Calculated properties

PET-OMat-S (machine-learned potential) gives Si3Sn (space group Cmcm) (with the lattice vectors of GeSi3) a bulk modulus of 114 GPa.

DFT-PBE predicts that Al2BGa3N6 (space group P3m1) has a mean electron effective mass of 0.26 electron masses.

DFT-PBEsol predicts that MgO4Zn3 (space group P3m1) has a lattice constant a of 3.251 Å, a lattice constant c of 10.36 Å, a density of 4.980 g/cm³ and a mean distance to the nearest neighbour of 1.973 Å.

Experiment gives Cu (Fm-3m) a volume of 11.58 Å³/atom (diffraction). DFT-PBEsol gives Cu (copper) a volume of 11.4 Å³ per atom.

DFT-r2SCAN gives Mg2O3Zn (space group P-3m1) (+2.4% biaxial strain parallel to (0001), zero out-of-plane strain) an energy relative to the unstrained cell of 14.14 meV/atom and a mean in-plane stress, positive in tension of 9.466 GPa.

When unstrained CuMnO2 (C2/m) is measured, the ordered moment is 3.03 μB (for Mn, 4 K, neutron powder diffraction). DFT-PBE predicts that CuMnO2 (space group C2/m) (+0.75% uniaxial deformation along [010]) has a largest spin moment on one atom of 3.651 μB.

In experiments on GaAs (F-43m), the volume is 22.59 Å³/atom (diffraction). GFN1-xTB (tight binding) gives GaAs (gallium monoarsenide) (space group P63/mmc) a volume of 19.8 Å³ per atom.

GFN1-xTB (tight binding) gives Mo2S3Se (space group P3m1) (-3% uniaxial deformation along [0001]) (remark: doubtful: it relaxed to a cell whose proportions differ from the given one's by over 8%) a mean electron effective mass of 0.80 electron masses.

PBE+D3(BJ) gives MoSSe (space group P-6m2) (-2.4% uniaxial deformation along [1-100]) an energy relative to the unstrained cell of 7.047 meV/atom and a uniaxial stress, positive in tension of -5.035 GPa.

DFT-r2SCAN gives NbSi3V4 (space group I4/mcm) a volume of 13.6 Å³ per atom.

GFN1-xTB (tight binding) predicts that Mo3NbS7Se (space group Pm) (remark: doubtful: it relaxed to a cell whose proportions differ from the given one's by over 8%; without LO-TO splitting) has a highest zone-center phonon frequency of 391 cm⁻¹.

SevenNet-0 (machine-learned potential) predicts that Ag5CuSn2 (space group Pm) (-1.5% uniaxial deformation along [100]) has a volume of 18.6 Å³ per atom.

In the lab, NbO (Pm-3m) shows a volume of 12.44 Å³/atom (diffraction). MACE-MPA-0 (machine-learned potential) gives NbO (niobium(II) oxide) (space group Pm-3m) a volume of 12.8 Å³ per atom.

DFT-PBEsol predicts that Li3Ni3AgO8 (space group R-3m) (+2% biaxial strain in the (0001) plane) has a volume of 9.5 Å³ per atom.

revPBE predicts that Cr5I4P4 (space group P3m1) has a density of states within about 0.4 eV of the Fermi level of 0.303 states/eV per atom, a spin polarisation near the Fermi level of 36.70 % and a largest spin moment on one atom of 2.768 μB.

DFT-PBEsol predicts that Al2GaO6Sc (space group R3) has a volume of 9.6 Å³ per atom.

HSEsol predicts that TaVO5 (space group Pm) has a theoretical band gap of 1.91 eV.

In the lab, BaO (Fm-3m) shows a smallest direct gap of 3.98 eV (NaCl type, single crystal, 2 K, direct gap at X point). GW (G0W0@PBE) gives rock-salt BaO (space group Fm-3m) a theoretical smallest direct gap of 3.086 eV.

DFT-PBE gives MgHfO3 (magnesium hafnate) (space group C2/m) a bulk modulus of 96 GPa.

DFT-PBE predicts that B5NP4 (space group R3m) has a hole mass (harmonic mean over directions) of 0.337 m_e.

revPBE gives a sheet of Ge2S2SeTe a density of states within about 0.2 eV of the Fermi level of 0.302 states/eV per atom.

DFT (LDA) gives Ni2PdPtSi4 (space group Pm) (-0.8% isotropic strain within the (001) plane) a volume of 13.0 Å³ per atom.

DFT-PBEsol gives Co11HfY (space group Imm2) a formation energy of -0.12 eV per atom.

DFT (LDA) gives L12 scandium trialuminide (space group Pm-3m) a volume of 16.4 Å³ per atom.